When undoped AgGaSe2 (I-42d) is measured, the band gap is 1.7 eV (optical absorption edge). HSE06 predicts that Zr substituting for Ag in chalcopyrite silver gallium diselenide (space group I-42d) (1 in 8) (remark: doubtful: the moment doesn't fit the electron count, so bands are partly filled on this k-mesh) has a calculated widest band gap in the vicinity of the Fermi level of 0.994 eV, a calculated energy gap between occupied and unoccupied states of 0.000 eV, a total magnetization of the cell of 2.5 μB and a largest atomic spin magnetic moment of 1.096 μB.

HSE06 gives spinel ZnGa2O4 (space group Fd-3m) a calculated widest band gap in the vicinity of the Fermi level of 4.367 eV and a calculated energy gap between occupied and unoccupied states of 4.367 eV.

HSE06 gives SnSb4Se7 (space group P-3m1) a calculated widest band gap in the vicinity of the Fermi level of 0.303 eV and a calculated energy gap between occupied and unoccupied states of 0.303 eV.

HSE06 gives Cs3PdH5 (space group P4/mbm) a calculated widest band gap in the vicinity of the Fermi level of 3.171 eV and a calculated energy gap between occupied and unoccupied states of 3.171 eV.

HSE06 predicts that In substituting for V in Cs2VBr6 (space group Fm-3m) (1 in 4) (remark: doubtful) has a calculated widest band gap in the vicinity of the Fermi level of 1.249 eV.

In the lab, undoped Rb2ZrCl4Br2 (alloy, Fm-3m) shows an optical gap of 3.78 eV (optical band gap). GW (G0W0@r2SCAN) predicts that Hf substituting for Zr in Rb2ZrCl4Br2 (space group I4/m) (1 in 4) has a calculated widest band gap in the vicinity of the Fermi level of 5.878 eV and a calculated energy gap between occupied and unoccupied states of 5.878 eV.

r2SCANh gives vanadium substituting for Ru (site 2 of 3) in Ca2Ru3O8 (space group P1) (1 in 6) a calculated widest band gap in the vicinity of the Fermi level of 1.165 eV, a calculated energy gap between occupied and unoccupied states of 1.165 eV, a total magnetization of the cell of 5 μB and a largest atomic spin magnetic moment of 1.309 μB.

Experiment gives CuGeO3 (Pmma) an optical gap of 3.5 eV (roughly, at an unstated temperature, from the absorption edge). GW (G0W0@HSE06) gives orthorhombic copper metagermanate (space group Pmma) (remark: not the ground state) a calculated widest band gap in the vicinity of the Fermi level of 4.268 eV and a calculated energy gap between occupied and unoccupied states of 4.268 eV.